Simulation summary

According to GGA-PBEsol, SnBi (Pm3̄m, #221) has a calculated E_gap of 0.0 eV.
At the GGA-PBE level, Hf₂CSi (R3̄m, #166) shows an electronic density of states near the Fermi level (within about 0.2 eV) of 0.353 states/eV per atom and a Fermi velocity averaged over the Fermi surface of 5.949 10⁵ m/s.
According to GFN1-xTB (tight binding), SnSi₁₁ (Cm, #8) (remark: doubtful: the gap is so narrow that the bands may be inverted) has a conduction-band effective mass of 0.49 m₀.
At the GGA-PBEsol level, ε-Fe (+1% (0001) biaxial strain) (remark: without LO-TO splitting) shows a top zone-centre optical mode of 342 1/cm.
According to Stillinger-Weber (force field), a sheet of MoSeTe (+1.5% biaxial strain in its plane) has a lowest zone-center optical phonon frequency (negative if imaginary) of 136.4 1/cm.
According to GFN1-xTB (tight binding), GaAs (+3% [110] uniaxial strain, lateral dimensions fixed) has a strain energy per atom of 6.323 meV/atom and a uniaxial stress (tension positive) of 2.718 GPa.
At the DFT-LDA level, RbBr (Pm-3m) (+2.25% shear strain between [001] and [110]) shows a mean distance to the closest neighbouring atom of 3.397 angstrom, a smallest first-neighbour distance of bromine of 3.397 angstrom and a d_max from Br to its first coordination shell of 3.470 angstrom.
At the GGA-PBE level, Ta3Nb2VN6 (Pm) (-2% biaxial strain in the (100) plane) shows a d_max from Nb to its first coordination shell of 2.309 angstrom and an out-of-plane strain normal to (100) of 1.235 %.
According to PET-OMat-S (machine-learned potential), CdHgZn2Te4 (I-4) (+2.25% uniaxial strain along [110]) has a strain energy per atom of 2.517 meV/atom and a uniaxial stress (tension positive) of 1.059 GPa.
At the GGA-PBEsol level, CsKMnH₆ (F4̄3m, #216) shows a lattice parameter along the a axis of 8.519 angstrom, a crystal density of 2.503 g/cm3 and a mean distance to the closest neighbouring atom of 1.957 angstrom.
According to GGA-PBE, 8H-SiC (+1.5% (0001) biaxial strain) has a conduction-band effective mass of 0.39 m₀. In the lab, unstrained SiC (alpha, wurtzite, P63mc) shows an electron mass of 0.6 m_e (300 K).
At the MACE-MPA-0+D3(BJ) (machine-learned potential) level, a 2D sheet of MoS₂ (isotropic in-plane strain of +0.5%) shows a strain energy per atom of 0.693 meV/atom and an avg. in-plane σ2D (tension > 0) of 0.717 N/m.
At the WC level, tetragonal rutile VO₂ shows an average volume per atom of 10 Å³ per atom. Experimentally, it has a volume of 9.77 Å³/atom (diffraction).
According to GGA-PBEsol, InGa₅As₆ (P3m1, #156) has a bulk modulus of 64 GPa.
At the GGA-PBE level, Sc₂O₃ (P3̄m1, #164) shows a calculated smallest direct gap of 3.911 eV. In the lab, Sc2O3 (cubic, Ia-3) shows a band gap of 6.0 eV.
At the LAK level, HfSnSi₂O₈ (I4̄m2, #119) shows a conduction-band effective mass of 0.45 m₀.